Computed values

erbium chloride (#12) by r2SCAN+rVV10 → mass density 3.77 g/cm3, decomposition energy ΔE$_d$ (compound minus competing phases) 24 meV atom⁻¹ [lab value: ErCl3 (monoclinic, C2/m): density 3.77 g/cm³ (298 K, X-ray density)]
Ni3Si2 (P21/m), spin-orbit: if heavy by phonons alone in r2SCAN, at 300 K → intrinsic (phonon-limited) resistivity ρ at 300 K 15.96 μΩ·cm, r2SCAN electron mean free path at 300 K, including any spin-orbit correction 7.7 nm [lab value: Ni3Si2 (Cmc21): resistivity 79 μΩ cm (298 K)]
δ-NiIn by DFT-r2SCAN → G-modulus 46 GPa, Young's modulus E 124 GPa
Fe2Ir3Sn (Cmmm) by DFT-r2SCAN → ΔH$_f$ -0.13 eV atom⁻¹
YScAl2O6 (P-3m1) by DFT-r2SCAN → magnetic moment 0.00 μB/atom
indium aluminum bismuth antimonide (InAl$_2$BiSb$_2$) (#119) by r2SCAN+rVV10 → G-modulus 27 GPa, Young's modulus E 68 GPa
Mn3GeO8 (Pm) by DFT-HSE06 → ΔH$_f$ -1.63 eV atom⁻¹
Ca-Mg-Sn-Bi compound CaMg$_4$SnBi$_2$ (#38) by perturbation theory (r2SCAN) → electronic dielectric constant supplied to AMSET 12.8
lithium copper antimonide (LiCuSb) (#216) by DFT-r2SCAN → r2SCAN electron-phonon resistivity at 300 K in the lowest-resistivity direction 8.20 μΩ·cm, ratio of the largest to the smallest principal resistivity calculated with r2SCAN 1.00, ρ$_{ph}$(77 K) from Ziman's formula with r2SCAN 1.28 μΩ·cm, temperature coefficient of the phonon-limited resistivity at 300 K in r2SCAN 0.367 % per K, Drude relaxation time at 300 K (r2SCAN) 13.4 fs, r2SCAN plasma frequency 6.68 eV
palladium mercury sulfide (Pd$_5$HgS) (#123) by DFT-r2SCAN → G-modulus 41 GPa, Young's modulus E 113 GPa
ordered In$_{0.5}$Al$_{0.5}$F$_2$ (#62) by DFT-r2SCAN → magnetic moment 0.00 μB/atom
Ag$_2$AlBO$_4$ (#82) by B3LYP → ΔH$_f$ -1.90 eV atom⁻¹
magnesium mercury cadmium selenide (MgHgCd$_2$Se$_4$) (#121) by r2SCAN+rVV10 → G-modulus 15 GPa, Young's modulus E 40 GPa
Ta-Nb-Ga compound TaNb$_2$Ga (#131) by DFT-r2SCAN → mass density 10.54 g/cm3, decomposition energy ΔE$_d$ (compound minus competing phases) 80 meV atom⁻¹, cohesive energy (E$_{coh}$) 6.12 eV atom⁻¹, electronic DOS g(E$_F$) 1.35 per eV per atom
CdZnGe$_2$P$_4$ (#82), temperature: 300 by r2SCAN+rVV10 → lattice thermal conductivity along the most conductive direction at 300 K (BTE, r2SCAN) 20.50 W m-1 K-1, average lattice thermal conductivity κ$_L$ at 300 K without isotope scattering (Boltzmann transport equation, r2SCAN) 21.50 W m-1 K-1, r2SCAN BTE 4ph share of heat-carrying phonon scattering at T = 300 K 9.6 %, phonon mean free path at 50% cumulative lattice thermal conductivity at 300 K (BTE, r2SCAN) 376.5 nm, phononic thermal conductivity κ$_{ph}$ parallel to the crystallographic a axis at 300 K from the BTE at the r2SCAN level 20.50 W m-1 K-1, κ$_{lat}$,b (300 K, BTE, r2SCAN) 20.50 W m-1 K-1
ZnInPTe (R3m) by r2SCANh → calculated band gap 1.39 eV
cesium tin chloride (#197) by DFT-HSE06 → calculated minimum direct band gap 1.84 eV [lab value: CsSnCl3 (cubic perovskite, Pm-3m): band gap 2.83 eV (powder, 300 K, UV-visible diffuse reflectance)]
beryllium chloride (#64) by HSE06+D3 → calculated minimum direct band gap 7.31 eV, mass density 2.59 g/cm3, decomposition energy ΔE$_d$ (compound minus competing phases) 257 meV atom⁻¹ [lab value: BeCl2 (phase not stated): density 1.899 g/cm³ (298 K)]
BiVO4 (P21/c) by DFT-r2SCAN → ΔH$_f$ -2.04 eV atom⁻¹
Fe-Pd-Cu compound FePd$_2$Cu (#123) by DFT-r2SCAN → ΔH$_f$ -0.14 eV atom⁻¹
wurtzite magnesium telluride (#186) by HSE06+D3 → calculated minimum direct band gap 3.57 eV, mass density 3.94 g/cm3, decomposition energy ΔE$_d$ (compound minus competing phases) 68 meV atom⁻¹ [lab value: band gap 3.49 eV (β, wurtzite, direct), density 3.85 g/cm³ (wurtzite)]
silver copper oxide (AgCuO$_2$) (#88), temperature: 600, bands: hse06, carriers: holes, doping: 19 by AMSET without the carriers' screening of phonons (r2SCAN's bands fitted to HSE06's, with spin-orbit coupling) → POP share of the total hole scattering rate at 600 K (pure crystal) 65 %, Fröhlich scattering rate for holes in the pristine material at 600 K 37.3 per ps, p-type conductivity at p = 10¹⁹ cm⁻³ and 600 K (AMSET) 24 S/cm, Seebeck coefficient calculated with AMSET at 600 K and a hole concentration of 10¹⁹ cm⁻³ 587 μV K⁻¹
AgCuB$_2$Se$_4$ (#82), temperature: 900, bands: hse06, carriers: electrons, doping: 19 by strained cells' levels (r2SCAN, without spin-orbit coupling) → deformation potential constant E$_1$ for electrons 3.6 eV
MgNiMnF6 (P42nm) by r2SCAN+U → atomic volume 11.7 Å3/atom